First-principles data

At the GFN1-xTB (tight binding) level, α-Sn (Fd-3m) shows a cell volume per atom of 34 Å³/atom. Measurements on it find a volume of 34.19 Å³/atom (diffraction).
According to DFT (r2SCAN), the (110) facet of Ni2CoFe (Pmm2) (4.1 Å thin film) (remark: doubtful: it includes the strain energy of another functional's geometry) has a surface energy per unit area of 2.1 J/m^2.
According to PET-MAD-S 1.6 (machine-learned potential), the (010) facet of hessite (Ag2Te) (6.8 Å thin film) has a surface energy per unit area of 0.2 J/m^2.
According to PW91, the (101) facet of MnSi2 (I4/mcm) (3.6 Å thin film) (remark: doubtful) has a WF of 4.7 eV.
According to DFT (PBE), the (010) surface of TiNbO4 (Cmmm) (6.8 Å film) has a mean density of states in a window of roughly ±0.2 eV centred on EF of 0.677 states/eV per atom.
According to DFT (PBE), the (11-20) surface of PdNi (R-3m) (5.4 Å film) has a magnetic moment per atom of 0.6 Bohr magnetons per atom.
According to DFT (PBEsol), the (010) surface of HfSnO4 (Cmmm) (6.8 Å film) has an ionisation energy of 7.6 eV.
At the rev-vdW-DF2 level, a sheet of MnPSe3 (R-3) (layer count 2) (remark: not the ground state) shows a magnetic moment per atom of 0.9 Bohr magnetons per atom.
At the HSE06@PBE level, the (010) facet of ordered Sn0.5Si0.5O2 (Cmmm) (12.9 Å thin film) shows an electron affinity (EA) of 5.4 eV.
According to DFT (PBE), the (001) facet of pseudobrookite Ti2MgO5 (5.0 Å thin film) (remark: doubtful: it includes the strain energy of another functional's geometry) has a surface energy per unit area of 1.1 J/m^2.
According to DFT (r2SCAN), a neutral vacant Si site (site 2 of 5) in SnSi5Ge6 (Pm) (cell size N_atoms = 24) has a mean radial shift ⟨Δr⟩ of the defect's first neighbours (negative if inward) of -0.124 Å and a largest displacement magnitude among host-lattice atoms of 0.455 Å.
According to DFT (PBEsol), Hg2TeSe (P-4m2) has a mixing energy relative to HgTe and HgSe in the F-43m structure of 10.75 meV atom⁻¹.
According to DFT (LDA), a neutral vacant Nb site (site 1 of 2) in Nb2LiNaO6 (R3) (cell size N_atoms = 40) has a M_tot per cell of 1 μ_B and a maximum atom-resolved spin moment of 0.132 μ_B.
At the DFT (PBE) level, a sheet of SnScSbTe4 shows an electron affinity (EA) of 4.2 eV.
At the DFT (PBE) level, MoTiGe2Si2 (F222) shows a cell volume per atom of 15 Å³/atom.
According to DFT (PBEsol), Ta substituting for Hf in HfO2 (P42/nmc) (1 in 8) (remark: doubtful: it includes the strain energy of another functional's geometry) has a substitutional energy of 3.6 eV.
At the PET-OMat-S (machine-learned potential) level, neutral Cu at an interstitial site in Sn5Si (P-3m1) (Sn-rich limit, 36-atom supercell) shows a defect formation enthalpy ΔHf of 0.8 eV.
At the DFT (PBEsol) level, the (001) facet of PdTh (Pnma) (5.8 Å thin film) shows a WF of 3.1 eV.
According to DFT (LDA), the (010) facet of SiO2 (Cc) (13.1 Å thin film) has an electron affinity (EA) of 5.3 eV. Measurements on SiO2 (phase not stated) find an electron affinity of 0.9 eV.
According to DFT (PBE), the (110) facet of KRbBrI (P4/mmm) (7.1 Å thin film) has an electron affinity (EA) of 1.7 eV.
According to DFT (PBE), the (11-20) facet of GaScO3 (R3c) (10.5 Å thin film) has an electron affinity (EA) of 4.1 eV.
At the DFT (PBE) level, the (100) facet of CdMg5O6 (C2/m) (13.9 Å thin film) shows a mean NN distance of 2.095 Å, a slab thickness between the outermost nuclei of 12.71 Å and a minimum nearest-neighbour distance of 2.038 Å.
According to DFT (PBE), Hf incorporated on the Zr sublattice in GaIr4Zr2Sr2 (C2/m) (25% Hf-doped) has a unit-cell parameter a of 11.13 Å, a unit-cell parameter b of 4.189 Å, a c of 8.660 Å, an average of the 5 shortest interatomic distances from the doping site of 2.752 Å and a relative variation of the volume per atom of -0.158 %.
At the PBE+D3(BJ) level, CaSi2 (Fddd) (remark: doubtful) shows a mean density of states in a window of roughly ±0.4 eV centred on EF of 0.273 states/eV per atom.